DFT results

Within LDA, LiF (Fm-3m) is found to have a magnetic moment of 0.00 μB per atom.

GaPt2UGe (Cmme) was studied in r2SCAN, where its magnetic moment equals 0.00 μB per atom.

TiCu3O4 (P-1) was studied in r2SCAN, where its magnetic moment equals 0.00 μB per atom.

Within r²SCAN+U, LuCoI4F (P-42c) (remark: the magnetic order is undecided) is found to have a magnetic moment of 0.00 μB per atom.

CrOF2 (Cc) was studied in r²SCAN+rVV10 (remark: the magnetic order is undecided), where its magnetic moment equals 0.00 μB per atom.

Within r2SCAN, AlLiSiS4 (Pc) is found to have a magnetic moment of 0.00 μB per atom.

Measurements on Li2CoCl4 (Cmmm) find a saturation moment per atom of 0.34 μB (powder, in a saturating field, 2.5 K, SQUID magnetisation at 70 kOe). Li2CoCl4 (Cmmm) was studied in r²SCAN+U, where its magnetic moment equals 0.00 μB per atom.

Within r2SCAN, IrMo3Zr2 (P6_3/mmc) is found to have a magnetic moment of 0.00 μB per atom.

Within r²SCAN+rVV10, Mn4CsAsSe3 (Amm2) is found to have a magnetic moment of 0.00 μB per atom.

Within HSEsol, Na2PdS2 (Cmc21) is found to have a magnetic moment of 0.00 μB per atom.

CeTa2O6 (P-1) was studied in PBE, where its magnetic moment equals 0.11 μB per atom.

GaFeZnSe4 (I-4) was studied in r2SCAN, where its magnetic moment equals 0.00 μB per atom.

Within r2SCAN, IrCaBaH5 (P4/nmm) is found to have a magnetic moment of 0.00 μB per atom.

Experimentally, CoV2O6 (C2/m) has a saturation moment per atom of 0.5 μB (powder, in a saturating field, 2 K, SQUID-VSM). Within r2SCAN, α-CoV2O6 (C2/m) is found to have a magnetic moment of 0.33 μB per atom.

Within r2SCAN, MnTi3N4 (R-3m) is found to have a magnetic moment of 0.00 μB per atom.

Sc2YCeO6 (Pmn2_1) was studied in r2SCAN (remark: the magnetic order is undecided), where its magnetic moment equals 0.00 μB per atom.

Within r²SCAN+rVV10, Hg2TeSe (P-4m2) is found to have a magnetic moment of 0.00 μB per atom.

Within r²SCAN+rVV10, Zn2TeS (Pmc2_1) is found to have a magnetic moment of 0.00 μB per atom.

Within r²SCAN+rVV10, Al2Pb2Sb2Te3 (R-3m) is found to have a magnetic moment of 0.00 μB per atom.

BaFeH8 (I-4m2) was studied in HSE06, where its magnetic moment equals 0.00 μB per atom.

PbGeO4 (Cmmm) was studied in r2SCAN, where its magnetic moment equals 0.00 μB per atom.

Within r2SCAN, Ag2CdO4 (Pbcm) is found to have a magnetic moment of 0.00 μB per atom.

Eu3O3Br2 (R-3m) was studied in PBE, where its magnetic moment equals 2.38 μB per atom.

Within PBE, Hf3B4O12 (R32) is found to have a magnetic moment of 0.00 μB per atom.